Computed values

According to MACE-MPA-0+D3(BJ) (machine-learned potential), mercuric iodide in No. 166 has an average volume per atom of 35.4 Å3/atom. In the lab, HgI2 (P42/nmc) shows a volume of 39.46 Å³/atom (diffraction). According to v2-sregTM, NiAl3 in Pmmm (-1.6% biaxial strain in the (010) plane) has a near-Fermi-level density of states (DOS, window half-width ≈ 0.2 eV) of 0.413 states/eV per atom and a Fermi-surface average of v_F of 7.103 10⁵ m/s. According to MVS, tungsten indium oxide (W3InO9) in No. 183 has a near-Fermi-level density of states (DOS, window half-width ≈ 0.4 eV) of 0.147 states/eV per atom. At the PBEsol level, nickel zirconium oxide (NiZrO3) in No. 148 shows an average volume per atom of 11.1 Å3/atom. According to rev-vdW-DF2, palladium tin telluride (Pd5SnTe2) in No. 139 (under biaxial strain of +2% in the (001) plane) has a near-Fermi-level density of states (DOS, window half-width ≈ 0.2 eV) of 0.465 states/eV per atom, an E(ε) − E(0) of 5.524 meV per atom and a mean in-plane normal stress in the tension-positive convention of 1.889 GPa. At the SevenNet-l3i5 (machine-learned potential) level, the Ru-Rh-Co compound Ru3RhCo6 in No. 156 (+4.5% [1-100] uniaxial strain) shows an average volume per atom of 12.7 Å3/atom. At the PBEsol level, the Ru-Co-Cu-Al compound RuCo3CuAl3 in No. 99 shows an average volume per atom of 12.1 Å3/atom. At the PET-OMAD-S (machine-learned potential) level, Pb3SeTe2 in No. 164 shows an average volume per atom of 31.7 Å3/atom.